{"compound": "cubic CoNi₃Si₈", "space_group": "Pm3̄m", "system": "uniaxial strain ∥ [110]: -1.5%", "method": "LDA", "DOS within ~0.4 eV of EF [states/eV per atom]": 0.169, "energy difference ΔE with respect to the unstrained lattice [meV atom⁻¹]": 2.053, "uniaxial normal stress (compression negative) [GPa]": -3.437}
{"compound": "cubic MnPd₃", "space_group": "Pm3̄m", "system": "with the lattice vectors of MnNi₃", "method": "PBEsol", "DOS within ~0.2 eV of EF [states/eV per atom]": 0.958, "average band velocity magnitude at EF [10⁵ m/s]": 3.339, "electron spin polarization in an energy window around EF [%]": 49.13, "maximum atom-resolved spin moment [μB]": 3.122, "observed": "unstrained MnPd3 (long-period Cu3Au-type superlattice, I4/mmm): ordered moment 4.1 μB (powder, for Mn, neutron diffraction)"}
{"compound": "Pb3GeSe4", "space_group": "R-3m", "method": "PBEsol", "GH [GPa]": 32.62, "aggregate Young's modulus Y (VRH) [GPa]": 81.93, "elastic tensor component C11 [GPa]": 95.93, "elastic tensor component C12 [GPa]": 25.70, "elastic tensor component C13 [GPa]": 44.02, "elastic tensor component C33 [GPa]": 84.16}
{"compound": "trigonal InAl₃N₂As₂", "space_group": "P3m1", "system": "+1.2% [11̄00]/[112̄0] shear strain", "method": "MACE-MPA-0 (machine-learned potential)", "remark": "without LO-TO splitting", "highest-frequency Γ mode without LO–TO splitting [cm-1]": 659}
{"compound": "orthorhombic InGa₃Sb₃As", "space_group": "Pmm2", "method": "r2SCAN", "remark": "without LO-TO splitting", "highest-frequency Γ mode without LO–TO splitting [cm-1]": 237}
{"compound": "MgAl2Se4", "space_group": "I-42m", "method": "PET-OMAD-S (machine-learned potential)", "elastic tensor component C44 [GPa]": 20.21, "ν_VRH": 0.293, "longitudinal acoustic velocity (polycrystalline average) [km s⁻¹]": 4.065, "transverse sound velocity vt of the polycrystalline aggregate [km s⁻¹]": 2.200, "Debye temperature from elastic constants [K]": 251.2}
{"compound": "Zr2AgAl", "space_group": "P4/mmm", "system": "+0.5% uniaxial strain along [110]", "method": "MS-B86bl", "remark": "doubtful: the average over energy may be far from the value at the Fermi level itself, and can even change the other way", "DOS within ~0.2 eV of EF [states/eV per atom]": 0.803}
{"compound": "monoclinic LiMnO₂", "space_group": "C2/m", "method": "r2SCAN", "remark": "not the ground state", "magnetic moment per atom [μ_B/atom]": 1.00}
{"compound": "tetragonal Sc₅RuAl₄", "space_group": "P4/mmm", "method": "rev-vdW-DF2", "calculated band gap Eg [eV]": 0.00}
{"compound": "orthorhombic SiGe", "space_group": "Imm2", "system": "2 GPa", "method": "r2SCAN", "V/N [A^3/atom]": 22.0}
{"compound": "β-BaZn₂As₂", "space_group": "I4/mmm", "method": "r2SCAN", "V/N [A^3/atom]": 23.1, "observed": "BaZn2As2 (Pnma): volume 23.19 Å³/atom (diffraction)"}
{"compound": "trigonal CaIr₂O₆", "space_group": "P3̄1m", "system": "with the lattice vectors of BaIr₂O₆", "method": "vdW-DF2", "DOS within ~0.2 eV of EF [states/eV per atom]": 0.852, "electron spin polarization in an energy window around EF [%]": 57.94, "maximum atom-resolved spin moment [μB]": 0.567}